compound, space group, method, remark, energy of formation [eV/atom], measured
LiAgGa2Se4, I-4, N12, -, -0.63, -
AgLa₅S₈, No. 216, LDA, doubtful: it includes the strain energy of another functional's geometry, -1.87, -
ZnPd₂Ti, No. 139, revTPSS, -, -0.64, -
In₂Cu₆N, No. 225, PBEsol, -, 0.18, -
ZrYP₂, No. 166, TM, -, -1.57, -
HfN (hafnium(III) nitride), No. 194, HSE06, doubtful: it includes the strain energy of another functional's geometry, -1.75, "HfN (Fm-3m): formation enthalpy -374 kJ/mol, or -1.938 eV/atom (298 K)"
Ru5Cu3, Amm2, r2SCAN+SOC, -, 0.28, -
Ag₂AlYSr₂Se₆, No. 8, AM05, doubtful: it includes the strain energy of another functional's geometry, -1.29, -